| Crystal | Space group | System | measured | Theory | Remark | Result |
|---|---|---|---|---|---|---|
| In3AlN2Sb2 | #25 | - | - | PBEsol | doubtful: the k-mesh, or the interpolation on it, may be too coarse | DOS near E_F (about ±0.2 eV) 0.340 states/eV per atom |
| CsMnW2O8 | #2 | - | - | PBE+U | - | mean atomic volume 20.3 Å³ per atom |
| WMoCu3Al3 | Pmm2 | -0.8% uniaxial strain along [100] | - | PBE | - | calculated E_g 0.00 eV |
| NiAs-type manganese selenide | #194 | - | - | LDA | - | largest on-site spin moment 3.825 μB |
| IrNiSi | F-43m | - | - | LDA | - | N(E_F) 0.717 states/eV per atom; mean Fermi speed 4.031 10⁵ m/s |
| CdSnO3 | C2/m | - | CdSnO3 (Pnma): band gap 3.0 eV (powder) | rSCAN | - | calculated minimum direct energy gap 1.008 eV |
| Si3C5 | - | atomically thin sheet, +1.6% in-plane biaxial strain | - | PBEsol | - | E_strained − E_unstrained 8.358 meV atom⁻¹; avg. in-plane σ_2D (tension > 0) 4.381 N/m |
| TaN (tantalum nitride) | #194 | - | - | PBEsol | without LO-TO splitting | top zone-centre optical mode 563 1/cm |
| NaLiTa2S6 | #65 | - | - | r2SCAN | - | crystal density 4.772 g/cm³; mean nearest-neighbour distance 2.506 angstrom; lattice parameter along the a axis 9.155 angstrom; cell parameter along the b axis 9.187 angstrom; lattice parameter c 4.834 angstrom; mean distance d_avg of the 2 nearest atoms from the S site 2.423 angstrom |
| Bi8Te9 | R-3m | +2.25% biaxial strain in the (0001) plane, other dimensions held | - | PBE+D3(BJ) | - | calculated E_g 0.00 eV |
| Pb2TiTaO6 | #123 | - | - | SevenNet-l3i5 (machine-learned potential) | - | mean atomic volume 13.2 Å³ per atom |
| Heusler LaAu2In | Fm-3m | - | - | SevenNet-l3i5 (machine-learned potential) | - | formation energy from the elements -0.73 eV per atom |
| Ca3In | #225 | (001) biaxial strain, ε = +1% | - | WC | - | DOS near E_F (about ±0.2 eV) 0.667 states/eV per atom; mean Fermi speed 4.167 10⁵ m/s; E_strained − E_unstrained 0.624 meV atom⁻¹; average in-plane normal stress (+ tensile, − compressive) 0.328 GPa |
| ZrNiSi2 | #31 | (001) biaxial strain, ε = +1.6% | - | PBE | - | distance from Si to its farthest first-shell neighbor 2.976 angstrom; strain perpendicular to the (001) plane -1.202 % |
| In2PAs | #160 | - | - | PET-OMat-S+D3(BJ) (machine-learned potential) | - | C44 24.20 GPa; Poisson's ratio (Hill) 0.295; empirically predicted hardness H_V 4.211 GPa; polycrystalline P-wave velocity 4.312 km s⁻¹; transverse wave speed c_T in a polycrystalline solid 2.327 km s⁻¹; θ_D from the mean sound velocity 257.6 K |
| Ru4Co3 | #166 | - | - | PBEsol | - | calculated E_g 0.00 eV |
| HfZr3O8 | #115 | - | - | r2SCAN+rVV10 | - | average electron effective mass 0.89 m_e |
| In3AlP4 | #160 | (0001) biaxial strain, ε = -1% | - | PBEsol | doubtful | mean electronic dielectric constant ε_∞ 10.33; mean long-wavelength refractive index 3.214 |
| Pb5Cl2Br8 | #85 | at the lattice parameters of Ba5Cl2Br8 | - | PBEsol | - | mean nearest-neighbour distance 3.099 angstrom; mean distance d_avg of the 8 nearest atoms from the Pb site 3.267 angstrom |
| ZnSnO3 (zinc metastannate) | #12 | - | - | SevenNet-l3i5 (machine-learned potential) | - | mean atomic volume 14.3 Å³ per atom |
| CeIr2Ga2 | I4/mmm | - | - | PBEsol | - | lattice parameter along the a axis 4.202 angstrom; lattice parameter c 10.03 angstrom; crystal density 12.46 g/cm³; mean nearest-neighbour distance 2.610 angstrom |
| ScB5N6 | #187 | - | - | LDA | doubtful: it includes the strain energy of another functional's geometry | formation energy from the elements -0.39 eV per atom |
| Ga3AlAs4 | #115 | - | Ga0.75Al0.25As (alloy, F-43m): band gap 1.81 eV (film, 300 K, direct, reflectivity) | LDA | - | calculated minimum direct energy gap 0.299 eV |
| MgCoO2 | #47 | - | - | rigid-ion Morse (force field) | - | mean atomic volume 9.5 Å³ per atom |